DFT results

Ga3AsSb2 (Cmc21) was studied in TASK, where its calculated lowest direct bandgap equals 0.562 eV.
CsRbS (F-43m, #216) was studied in GGA-PBEsol, where its calculated lowest direct bandgap equals 2.557 eV.
Sr2ZrSnO6 (Pm, #6) was studied in vdW-DF3-opt2, where its calculated lowest direct bandgap equals 2.795 eV.
Sc2SiO5 (Cmc21, #36) was studied in TM, where its calculated lowest direct bandgap equals 4.249 eV.
Within HSE, SrZnSbH (P3m1, #156) is found to have a calculated lowest direct bandgap of 2.190 eV and a directionally averaged hole effective mass (harmonic mean) of 0.191 m_0.
Cd2HgSeTe2 (C2, #5) was studied in LAK, where its calculated lowest direct bandgap equals 1.146 eV.
Be3CdSeTe3 (R3m, #160) (in the unit cell of Be3ZnSeTe3) was studied in DD-RSH-CAM, where its calculated lowest direct bandgap equals 2.194 eV.
Pb2CdI6 (P-31m, #162) (biaxial ε_∥ = -2.25%, (0001) plane) was studied in HSE06+D3, where its calculated lowest direct bandgap equals 3.380 eV, its strain energy per atom equals 4.723 meV atom⁻¹ and its mean in-plane normal stress in the tension-positive convention equals -0.790 GPa.
Experiment gives unstrained BaCu2GeS4 (P3121) a band gap of 2.49 eV (UV-vis diffuse reflectance). Within optB88-vdW, BaCu2GeS4 (P3121, #152) (biaxial ε_∥ = +0.8%, (0001) plane) is found to have a calculated lowest direct bandgap of 1.231 eV.
Within B1WC, B4PAsSb2 (Pmm2, #25) (pressure: 3 GPa) is found to have a calculated lowest direct bandgap of 1.055 eV.
Within r²SCAN+rVV10, Ca2As2O7 (P-1, #2) is found to have a calculated lowest direct bandgap of 4.452 eV.
Li3NbO4 (I4/mmm, #139) (pressure: 1.5 GPa) was studied in HSE, where its calculated lowest direct bandgap equals 2.692 eV.
Experiment gives In0.2Ga0.8N (alloy, P63mc) a band gap of 2.66 eV (film, 45 nm, band-edge photoluminescence peak). Within vdW-DF-cx, ordered In0.2Ga0.8N (Imm2, #44) is found to have a calculated lowest direct bandgap of 1.071 eV.
Within sX-LDA, B3PAsSb (P3m1, #156) (under uniaxial strain of -0.8% in the [0001] direction) is found to have a calculated lowest direct bandgap of 1.837 eV.
In experiments on unstrained KTaO3 (Pm-3m), the smallest direct gap is 4.35 eV (single crystal, spectroscopic ellipsometry). cubic perovskite KTaO3 (under uniaxial strain of +1% in the [111] direction) was studied in GLLB-SC, where its calculated lowest direct bandgap equals 4.938 eV.
Within HSE, spinel CdIn2O4 (Fd-3m, #227) (biaxial ε_∥ = +2.4%, (111) plane) is found to have a calculated lowest direct bandgap of 2.433 eV, a strain energy per atom of 12.19 meV atom⁻¹ and a mean in-plane normal stress in the tension-positive convention of 5.737 GPa.
Measurements on SrO (NaCl structure, Fm-3m) at ambient pressure find a smallest direct gap of 5.79 eV (2 K, at X). Within GW (G₀W₀@LDA), B1 SrO (pressure: 16 GPa) is found to have a calculated lowest direct bandgap of 5.239 eV.
Within r²SCAN0, Cd4MgSe2Te3 (Imm2, #44) is found to have a calculated lowest direct bandgap of 2.587 eV.
As measured, unstrained Bi2Se2Te (alloy, R-3m) has a band gap of 0.25 eV (ARPES at 10-80 K). skippenite (Bi2Se2Te) (R-3m, #166) (biaxial ε_∥ = +0.75%, (0001) plane) was studied in DD-r²SCANH, where its calculated lowest direct bandgap equals 1.155 eV.
CrF6 (R-3) (at 2 GPa) was studied in DD-RSH-CAM, where its calculated lowest direct bandgap equals 5.241 eV.
Within r²SCAN+SOC, KAgPbF6 (P312) is found to have a calculated lowest direct bandgap of 1.456 eV.
AlSiSe (R-3m) was studied in HSE, where its calculated lowest direct bandgap equals 2.345 eV.
Experimentally, Mg2GeSe4 (orthorhombic, Pnma) at ambient pressure has a band gap of 2.02 eV (single crystal). Within HSE12, Mg2GeSe4 (Fd-3m, #227) (pressure: 1.5 GPa) is found to have a calculated lowest direct bandgap of 0.564 eV.
As measured, unstrained Cu2SiS3 (Cc) has a band gap of 2.56 eV (powder). Cu2SiS3 (Imm2, #44) (-2.25% (010) biaxial strain, out-of-plane dimension fixed) was studied in DD-PBE0, where its calculated lowest direct bandgap equals 1.270 eV.